Simulation summary

formula, symmetry, system, theory, remark, result, experiment
ZnTe, F-43m, -, LDA, -, conduction-band effective mass 0.08 m0, electron mass = 0.12 m_e (weighted average over directions)
ordered In0.25Ga0.75As0.5Sb0.5, No. 160, -, r2SCAN, doubtful: it includes the strain energy of another functional's geometry, E_form -0.29 eV atom⁻¹, -
AlTaO4, No. 12, +1.5% biaxial strain in the (001) plane, PET-MAD-S 1.6+D3(BJ) (machine-learned potential), -, strain energy 6.451 meV per atom; average in-plane stress (tensile positive) 5.743 GPa, -
TiCu2Al, P4mm, -, PBE, -, DOS within ~0.2 eV of EF 0.646 states/eV per atom; mean Fermi speed 3.612 10⁵ m/s, -
double perovskite MgPb2TeO6, No. 225, -, CHGNet 0.3.0 (machine-learned potential), without LO-TO splitting, ω_max(Γ) 723 cm⁻¹, "highest zone-centre phonon = 761 cm⁻¹ (powder, Raman)"
LuMn4Al8, No. 139, +3.6% shear strain between [110] and [001], PBEsol, -, average nearest-neighbor distance 2.531 angstrom; d_min(Lu–first shell) 2.949 angstrom; first-shell Lu bond distance (max.) 3.340 angstrom, -
GeHf3O8, No. 5, +3.38% shear strain between [001] and [010], r2SCAN+rVV10, doubtful: it includes the strain energy of another functional's geometry, strain energy 1.988 meV per atom, -
TiCrRu2N2, No. 99, -, WC, -, DOS within ~0.2 eV of EF 1.232 states/eV per atom, -
Sc2GeSnO7, No. 8, -, MS2, doubtful: it includes the strain energy of another functional's geometry, E_form -2.55 eV atom⁻¹, -
FeNi2, I4/mmm, +1.6% biaxial strain in the (001) plane, EAM (force field), -, strain energy 3.427 meV per atom; average in-plane stress (tensile positive) 3.134 GPa, -
Li2TaNbO6, R-3, -, HSE06@PBE, -, calculated bandgap 4.72 eV, -
Zr2MoN3, No. 71, -, r2SCAN, -, DOS within ~0.2 eV of EF 0.393 states/eV per atom, -
GdScO3, No. 156, -, PBEsol, -, magnetic moment 1.40 μB per atom, -
ordered Rb0.5Na0.5HO, No. 6, -, HSE06@PBE, -, calculated bandgap 4.34 eV, -
Li4GeO4, No. 2, "+2% biaxial strain in the (001) plane, other dimensions held", PET-OMat-S (machine-learned potential), -, strain energy 4.026 meV per atom; average in-plane stress (tensile positive) 2.950 GPa, -
TaNbMo2Al12, Pmmm, -3% biaxial strain in the (001) plane, r2SCAN, -, lattice constant a 3.677 angstrom; unit-cell parameter b 7.430 angstrom; cell parameter along the c axis 8.527 angstrom; ρ 5.627 g cm⁻³; average nearest-neighbor distance 2.607 angstrom; d_min(Mo–first shell) 2.578 angstrom, -
Fe2SiP, No. 26, spins ferromagnetic, PBE, -, lattice constant a 2.948 angstrom; unit-cell parameter b 5.912 angstrom; cell parameter along the c axis 5.275 angstrom; ρ 6.167 g cm⁻³; average nearest-neighbor distance 2.253 angstrom, -
AlYO3, No. 156, +1% biaxial strain in the (0001) plane, PBEsol, -, strain along the (0001) plane normal -1.660 %, -
CuMnP, No. 129, -, PBE, -, lattice constant a 3.488 angstrom; cell parameter along the c axis 6.169 angstrom; ρ 6.614 g cm⁻³; average nearest-neighbor distance 2.310 angstrom; d_min(Mn–first shell) 2.247 angstrom; first-shell Mn bond distance (max.) 2.247 angstrom, -
HfZrO4, P-4m2, "+2.4% biaxial strain in the (001) plane, other dimensions held", PBEsol, -, lowest q = 0 optical phonon frequency ν_opt (minus sign if imaginary) -46.62 cm⁻¹; direction-averaged optical dielectric constant 5.382, -
Ce2NiZrO6, No. 225, -, PBE, -, ρ 6.800 g cm⁻³; lattice constant a 8.010 angstrom, -
beta-Sn3N4, -, -2% biaxial strain in the (0001) plane, r2SCAN, doubtful, strain energy 10.13 meV per atom, -
ordered Sr0.5Ba0.5H2, No. 123, -, MACE-MPA-0 (machine-learned potential), -, mean atomic volume 18.8 Å³/atom, -
Ta7TiC8, No. 47, -, PET-OMat-S (machine-learned potential), without LO-TO splitting, ω_max(Γ) 646 cm⁻¹, -
hexagonal NbSi2, -, -, revPBE, -, DOS within ~0.2 eV of EF 0.363 states/eV per atom, -
VS2, -, "nanosheet, -2.4% biaxial strain in its plane", LDA, doubtful, DOS within ~0.2 eV of EF 0.746 states/eV per atom; largest single-site spin moment (m_max) 0.000 μB, -
ordered Al0.5In0.5N, No. 123, -, PBE, -, lowest q = 0 optical phonon frequency ν_opt (minus sign if imaginary) -163.1 cm⁻¹, -
rock salt AlP, -, -, PBEsol, -, DOS within ~0.2 eV of EF 0.329 states/eV per atom; mean Fermi speed 6.640 10⁵ m/s; E − EWZ 205.8 meV per atom, -
rock salt HgTe, -, at 0.5 GPa, WC, -, mean atomic volume 26.9 Å³/atom, HgTe (F-43m) at ambient pressure: volume = 33.85 Å³/atom (diffraction)
ordered Hf0.25Zr0.5Ti0.25O2, No. 6, +3% biaxial strain in the (001) plane, PBEsol, -, conduction-band effective mass 1.12 m0, -
CrTiNbN3, No. 164, "+3.6% uniaxial strain along [0001], other dimensions held", rSCAN, -, magnetic moment 0.42 μB per atom, -
ScGaO3, R32, -, r2SCAN, -, C33 307.5 GPa; C44 83.28 GPa; Poisson's ratio (Hill) 0.311; polycrystalline longitudinal sound velocity 8.061 km/s; polycrystalline shear wave velocity 4.218 km/s; elastic Debye temperature θD 638.2 K, -